Calculated properties

We ran PBEsol on Eu4STe3 [C2/m] and found that its mean distance between the europium site and the 6 closest atoms is 3.116 Å.
When cubic RbMgRhH<sub>6</sub> [F-43m, no. 216] is calculated with PBEsol, the average electronic part of the relative permittivity is 4.537, the directionally averaged long-wavelength refractive index is 2.130 and the n<sub>e</sub> − n<sub>o</sub> is 0.000.
When GeC [R-3m] (-1.5% biaxial strain in the (10-10) plane) is calculated with PBEsol on HSE06 bands + spin-orbit coupling (remark: doubtful), the electron mobility averaged over all directions at 300 K is 478.3 cm² V⁻¹ s⁻¹, the average electron mobility in the strained plane at 300 K is 513.6 cm² V⁻¹ s⁻¹, the μ<sub>p</sub> at 300 K (isotropic average) is 822.5 cm² V⁻¹ s⁻¹, the in-plane averaged hole mobility μ<sub>h</sub> (strained plane, T = 300 K) is 966.2 cm² V⁻¹ s⁻¹ and the μ<sub>h</sub>,⊥ (⊥ to strained plane, T = 300 K) is 535.1 cm² V⁻¹ s⁻¹.
When rhombohedral LaH<sub>2</sub>Br [R-3m, no. 166] is calculated with rev-vdW-DF2, the E<sub>form</sub> is -1.24 eV per atom.
When half-Heusler LuNiSb is calculated with r2SCAN, the cell volume per atom is 20.1 Å³/atom. Measurements on LuNiSb (F-43m) find a volume of 20.04 Å³/atom (diffraction).
When monoclinic Ga<sub>2</sub>BAlN<sub>3</sub>P [Pm, no. 6] is calculated with HSE06, the lowest zone-centre optic mode frequency (negative when imaginary) is 152.7 cm^-1.
When cubic NiIn<sub>2</sub> [Fm-3m, no. 225] is calculated with PBEsol+DMFT, the highest long-lived on-site d-electron moment in the paramagnetic (PM) phase is 0.042 Bohr magnetons, the max. d-shell μ<sub>inst</sub> is 0.942 Bohr magnetons and the quasiparticle mass renormalization is 1.139.
We ran HSE06 on triclinic In<sub>2</sub>GaAuO<sub>6</sub> [P-1, no. 2] (on the lattice of ScIn2AuO6) and found that its computed direct gap E<sub>g</sub>,dir is 3.058 eV.
We ran HSE06 on La4Ag3Zn [P4/mmm] (at 8 GPa) (remark: without LO-TO splitting) and found that its highest optical phonon frequency at Γ is 145 cm^-1.
When rhombohedral AcRhH<sub>6</sub> [R-3m, no. 166] (-3% biaxial strain in the (0001) plane, other dimensions held) is calculated with PBEsol, the lowest zone-centre optic mode frequency (negative when imaginary) is 102.2 cm^-1.
We ran PET-OMat-S (machine-learned potential) on rhombohedral CuAu<sub>2</sub>In<sub>4</sub> [R-3m, no. 166] and found that its lowest zone-centre optic mode frequency (negative when imaginary) is 43.66 cm^-1.
We ran HSE06 on tetragonal Nb<sub>3</sub>Cu<sub>2</sub> [I4/mmm, no. 139] and found that its lowest zone-centre optic mode frequency (negative when imaginary) is 99.68 cm^-1.
We ran LDA on cubic Ni<sub>3</sub>Ga [Pm-3m, no. 221] and found that its cell volume per atom is 10.7 Å³/atom.
We ran r2SCAN on herzenbergite (stannous sulfide) (-2.25% uniaxial strain along [010]) and found that its cell volume per atom is 25.6 Å³/atom. Measurements on unstrained SnS (Pnma) find a volume of 24.54 Å³/atom (diffraction).
When triclinic ordered Hf<sub>0.5</sub>Ti<sub>0.5</sub>Ta<sub>4</sub>Mo [P-1, no. 2] is calculated with PET-MAD-S 1.6 (machine-learned potential), the cell volume per atom is 17.9 Å³/atom.
When Ca3MgO [Pm-3m] is calculated with PBEsol, the electronic DOS in a window of about ±0.2 eV centered on the Fermi energy is 0.604 states/eV per atom, the direction-averaged Drude plasma frequency is 3.588 eV and the product of resistivity and electron mean free path, averaged over directions is 17.34 10⁻¹⁶ Ω m².
We ran revPBE0 on SiSe2 [Ibam] (at 2 GPa) and found that its computed direct gap E<sub>g</sub>,dir is 3.591 eV.
We ran PBEsol on triclinic ordered Zn<sub>1.5</sub>Hg<sub>0.5</sub>WO<sub>4</sub> [P1, no. 1] (+1.2% uniaxial strain along [001]) (remark: without LO-TO splitting) and found that its highest optical phonon frequency at Γ is 888 cm^-1.
We ran TASK on tetragonal Lu<sub>2</sub>PtO<sub>2</sub> [I4/mmm, no. 139] (on the lattice of La2PtO2) and found that its electronic DOS in a window of about ±0.2 eV centered on the Fermi energy is 0.023 states/eV per atom.
We ran r2SCAN on tetragonal ZnTl<sub>2</sub>Cl<sub>2</sub> [I4/mmm, no. 139] (remark: doubtful) and found that its harmonic mean of the directional hole effective masses is 0.780 m_e.
We ran PET-MAD-S 1.6 (machine-learned potential) on monoclinic Cu<sub>2</sub>Al [C2/m, no. 12] and found that its lowest zone-centre optic mode frequency (negative when imaginary) is 111.1 cm^-1.
We ran r2SCAN on monoclinic Al<sub>4</sub>SbN<sub>3</sub> [Cm, no. 8] and found that its average distance from N to its 4 nearest neighbors is 1.982 Å and its average distance from Sb to its 4 nearest neighbors is 2.760 Å.
We ran PBEsol on trigonal Ga<sub>2</sub>Al<sub>2</sub>N<sub>3</sub>As [P3m1, no. 156] (+2% biaxial strain in the (0001) plane) and found that its electronic DOS in a window of about ±0.2 eV centered on the Fermi energy is 0.132 states/eV per atom, its strain energy E<sub>s</sub> is 7.720 meV atom⁻¹ and its avg. in-plane stress (+ = tension) is 4.188 GPa.
We ran MACE-MPA-0 (machine-learned potential) on TiV3 [P4/mmm] and found that its cell volume per atom is 14.0 Å³/atom.